First-principles data

1. BiSb5Se3Te6 [Cm], sheet, 1L nanosheet: HSE06@PBE calculated electronic band gap 1.08 eV
2. TaRuCoAl [P4mm], (1 1 0) face, 4.4-Å-thick slab: PBE calculated electronic band gap 0.00 eV
3. Al4As3Sb [Amm2]: GW (G₀W₀@PBEsol) calculated electronic band gap 1.42 eV
4. SnBiSbTe4 [C2/m], sheet, N = 2 layers: HSE06@PBE calculated electronic band gap 0.72 eV
5. CsRb7O4 [R3m]: HSE06 calculated electronic band gap 1.56 eV
6. zinc-blende GaSb: PBE0@PBE calculated electronic band gap 1.60 eV [lab value: band gap = 0.7 eV (cubic, 300 K)]
7. CaWO4 [I41/a], (001) surface, 8.6 Å film: HSE06@PBE calculated electronic band gap 5.80 eV
8. CsK3Se5S [P1]: PBE calculated electronic band gap 0.80 eV
9. InAlSeTe, sheet: PBE0@PBE calculated electronic band gap 1.92 eV
10. zinc-blende SiGe [F-43m], (110) surface, 3.9 Å film, hydrogen-capped: PBEsol calculated electronic band gap 2.09 eV [lab value: Si0.5Ge0.5 (alloy, amorphous): optical gap = 1.45 eV (film, hydrogenated a-Si,Ge:H, about 50 at.% Ge, glow discharge, Tauc plot)]
11. TiW2 [C2/m], (0 0 1) face, 9.0-Å-thick slab: r2SCAN+SOC calculated electronic band gap 0.00 eV
12. RuS2 [Pnnm], (1 0 0) face, 11.3-Å-thick slab: PBEsol calculated electronic band gap 0.00 eV [lab value: bulk RuS2 (Pa-3): band gap = 1.3 eV]
13. MgZn4Te5 [R3m]: WC calculated electronic band gap 1.35 eV
14. SrSi2 [I4_1/amd], (1 1 0) face, 7.7-Å-thick slab: LDA calculated electronic band gap 0.00 eV [lab value: bulk SrSi2 (P4132): band gap = 0.04 eV (infrared optical conductivity)]
15. NiCrO4 [C2/m], sheet, N = 2 layers: PBE+D3(BJ) calculated electronic band gap 0.00 eV
16. GaBi, (110) film, about 11 Å thick, with arsenic in place of the outermost bismuth: PBE+D3(BJ) calculated electronic band gap 0.00 eV
17. PdPtTe2 [R3m], (11-20) face, 4.0-Å-thick slab: PBEsol calculated electronic band gap 0.31 eV
18. Pd2Ga [Pnma], (0 1 0) face, 6.2-Å-thick slab: PBE calculated electronic band gap 0.00 eV
19. Na2PdH4 [I4/mmm]: HSEsol calculated electronic band gap 3.37 eV
20. BiSbS3 [R3m], sheet, 1 layer: PBE+D3(BJ) calculated electronic band gap 0.89 eV
21. polar orthorhombic ZrO2, (1 0 0) face, 10.6-Å-thick slab: HSE06@PBE calculated electronic band gap 5.67 eV [lab value: bulk ZrO2 (phase not stated): band gap = 5.6 eV (nominal reported gap)]
22. Ga2SeS, sheet: HSE06 calculated electronic band gap 3.18 eV
23. Ge4SnSiN8 [P1]: GLLB-SC calculated electronic band gap 2.63 eV
24. Al3InN4 [Pmmm]: PBE calculated electronic band gap 2.64 eV
25. Si3Ge2Sn [Cm]: HSE03 calculated electronic band gap 0.58 eV
26. SnPtS2Se2 [P3m1]: LDA calculated electronic band gap 0.00 eV
27. RuAl2 [I4/mmm], (1 1 0) face, 13.4-Å-thick slab: rSCAN calculated electronic band gap 0.00 eV [lab value: bulk RuAl2 (Fddd): band gap = 0.3 eV (polycrystal, 95% dense, Arrhenius fit of resistivity above 500 K)]
28. Cd3SeTe2 [P3m1]: HSE06 calculated electronic band gap 1.29 eV
29. Hf2SiGeO8 [Immm]: HSE06@PBE calculated electronic band gap 3.48 eV
30. CdZnS2 [R3m], (11-20) face, 6.0-Å-thick slab: GLLB-SC calculated electronic band gap 3.64 eV
31. K2ZrF6 [C2/c]: r2SCAN calculated electronic band gap 6.47 eV
32. SnSb2S2Te2 [R3m]: HSE06 (remark: doubtful: the k-points may have missed a band edge, or a crossing of bands) calculated electronic band gap 0.17 eV